Computed values

optB88-vdW gives Zr₃Sr₂BaO₉ (P4/mmm, #123) a computed smallest direct gap of 3.542 eV. DFT-PBEsol predicts that SnNiAg₂ (P4/nmm, #129) (+3% biaxial strain in (110), no Poisson relaxation) (remark: doubtful) has a total energy per atom referenced to zero strain of 20.67 meV/atom. DFT-PBEsol predicts that HfGeO4 (P-4m2) (remark: doubtful) has an average nearest-neighbour interatomic distance of 1.937 Å and a mean Ge-site bond distance (CN = 4) of 1.910 Å. PBE0@PBE gives ordered In₀.₂₅Al₀.₇₅N (P3m1, #156) a computed band gap of 3.26 eV. DFT-PBEsol gives AlGaSc₂O₆ (Cm, #8) (+3.6% biaxial strain in (100), no Poisson relaxation) a total energy per atom referenced to zero strain of 26.06 meV/atom and a ⟨σ_∥⟩ (tension positive) of 10.19 GPa. DFT-PBE predicts that NbZrBa₂O₆ (P4/mmm, #123) (uniaxial strain ∥ [001]: -4.5%) has a ⟨ε_⊥⟩ of 1.159 %. DFT-PBEsol predicts that FeCo2Pt (Pmm2) (+2.4% uniaxial strain along [010], other dimensions held) has an average nearest-neighbour interatomic distance of 2.516 Å, a shortest center-to-vertex distance in the Fe coordination polyhedron of 2.484 Å and a maximum distance from Fe to its first-shell neighbors of 2.633 Å. LDA+U predicts that TiZrBa₂O₆ (Amm2, #38) (remark: doubtful) has a direction-averaged hole mass m_h (harmonic mean) of 1.329 m_0. DFT-PBE predicts that TaLaBa₂O₆ (P4/mmm, #123) has a ΔH_f of -2.87 eV/atom. LAK gives PtBaSb (P6̄m2, #187) an electronic density of states near the Fermi level (within about 0.2 eV) of 0.614 states/eV per atom. DFT-PBEsol gives NbErO₄ (I4̄m2, #119) (biaxially strained by -2% in the (001) plane) (remark: doubtful: the average over energy may be far from the value at the Fermi level itself, and can even change the other way) an electronic density of states near the Fermi level (within about 0.2 eV) of 1.075 states/eV per atom. SevenNet-l3i5+D3(BJ) (machine-learned potential) predicts that GaLiO₂ (P4/mmm, #123) (uniaxial strain ∥ [001]: +0.8%) (remark: without LO-TO splitting) has a maximum zone-center phonon frequency (no LO-TO splitting) of 615 cm⁻¹. DFT-PBE predicts that NiMo₃ (Pm3̄m, #221) (remark: without LO-TO splitting) has a maximum zone-center phonon frequency (no LO-TO splitting) of 256 cm⁻¹. DFT-r2SCAN predicts that Al₃PAsSb (Imm2, #44) (remark: without LO-TO splitting) has a maximum zone-center phonon frequency (no LO-TO splitting) of 410 cm⁻¹. DFT-PBEsol predicts that cubic perovskite TiPbO₃ has a bulk modulus B_0 of 192 GPa. When TiPbO3 (tetragonal perovskite, P4mm) is measured, the bulk modulus is 82.4 GPa (298 K, Birch-Murnaghan fit with K0' fixed at 4, high-pressure X-ray diffraction). DFT (LDA) gives Ag₂Se (Fm3̄m, #225) a ΔH_f of 0.04 eV/atom. When Ag2Se (P212121) is measured, the formation enthalpy is -43 kJ/mol (298 K, thermochemical tables). PET-OMat-S (machine-learned potential) predicts that CaGa2 (P6/mmm) (remark: doubtful: it relaxed to a cell whose proportions differ from the given one's by over 8%) has a cell volume per atom of 23.7 Å³ per atom. WC gives chalcopyrite SnMgAs₂ an elastic constant C13 of 42.50 GPa, an elastic constant C33 of 67.20 GPa, an elastic constant C44 of 29.54 GPa, a ν (Hill average) of 0.320, a polycrystalline longitudinal sound velocity of 4.258 km s⁻¹ and a transverse sound velocity v_t of the polycrystalline aggregate of 2.192 km s⁻¹. DFT-PBEsol predicts that PdSeO₄ (C2/c, #15) (shear strain of +3.6% between the [100] and [010] directions) has a direction-averaged hole mass m_h (harmonic mean) of 2.422 m_0, a total energy per atom referenced to zero strain of 1.332 meV/atom and a shear stress τ of 0.733 GPa. DFT-PBEsol gives Na2CoNiO4 (P-3m1) a ΔH_f of -1.28 eV/atom. PET-OMAD-S (machine-learned potential) predicts that AuCu3-type In₃Y (Pm3̄m, #221) has a bulk modulus B_0 of 60 GPa. DFT-PBEsol predicts that Ga3P2As (Imm2) has a frequency of the lowest Γ-point optical mode (negative values denote imaginary frequencies) of 84.18 cm⁻¹. DFT (LDA) predicts that Ge5Sn (I-4m2) (remark: doubtful: it includes the strain energy of another functional's geometry) has a ΔH_f of 0.03 eV/atom. DFT-r2SCAN gives Ti₂LaS₄I (P4/mmm, #123) (remark: doubtful: it includes the strain energy of another functional's geometry) a ΔH_f of -1.58 eV/atom.